Computed values

According to PBEsol, NpPd2Si2 in I4/mmm (remark: not the ground state) has a V/N of 17 Å³ per atom.
According to MACE-MPA-0 (machine-learned potential), Ca2In in P-62m has a V/N of 33 Å³ per atom. Experiment gives Ca2In (Pnma) a volume of 32.53 Å³/atom (diffraction).
At the SevenNet-l3i5 (machine-learned potential) level, LaPt4CuGa2 in C2/m shows a V/N of 18 Å³ per atom.
According to r2SCAN, Si4CGe3 in P3m1 has a V/N of 18 Å³ per atom.
At the PBEsol level, CaFe2BiO6 in R3 (spin-unpolarized) shows a V/N of 10 Å³ per atom.
At the HSE06 level, Ca3PBrCl2 in P4/mmm shows a V/N of 27 Å³ per atom.
According to PBEsol, AlB2-type NbB2 has a V/N of 9 Å³ per atom.
According to PBEsol, BeIn2SiN4 in I-42m has a V/N of 12 Å³ per atom.
According to r2SCAN, ordered Cd0.25Hg0.75Te in Amm2 has a V/N of 35 Å³ per atom.
At the PBEsol level, stannite-type Cu2HgSiTe4 (at 4 GPa) shows a V/N of 26 Å³ per atom.
At the CHGNet 0.3.0 (machine-learned potential) level, ordered In0.5Ga0.5As in R-3m shows a V/N of 22 Å³ per atom.
According to PBEsol, TaNb2Ni2Al7 in Cm has a V/N of 15 Å³ per atom.
According to PBEsol, Cu2CdSnSe3Te in Ama2 has a V/N of 25 Å³ per atom.
According to PBEsol, Nb4TiC4 in I4/m has a V/N of 12 Å³ per atom.
At the r2SCAN level, LaCoSn6 in P4/mmm (at 0.5 GPa) shows a V/N of 26 Å³ per atom.
According to MACE-MPA-0 (machine-learned potential), IrCoPbO6 in P-31m has a V/N of 12 Å³ per atom.
At the PET-OMat-S (machine-learned potential) level, GaIn5As3Sb3 in Pmm2 (+1.2% uniaxial strain along [100]) shows a V/N of 32 Å³ per atom.
At the LAK level, ScPt2Au in P4/mmm shows a V/N of 17 Å³ per atom.
At the r2SCAN level, β-BeO (biaxially strained by +2% in the (100) plane) shows a V/N of 7 Å³ per atom. Experimentally, unstrained BeO (P42/mnm) has a volume of 6.97 Å³/atom (diffraction).
At the r2SCAN+D3(BJ) level, F in Fmmm shows a V/N of 13 Å³ per atom.
At the PBEsol level, Hf3Fe4Ga in R-3m shows a V/N of 14 Å³ per atom.
At the r2SCAN+D3(BJ) level, C14H14N4Se6 in P-1 shows a V/N of 11 Å³ per atom.
According to HSE06, LaAu5 in F-43m has a V/N of 20 Å³ per atom.
At the PBEsol level, NaAu3HfTe4 in P-43m (biaxially strained by +1.2% in the (001) plane) shows a V/N of 30 Å³ per atom.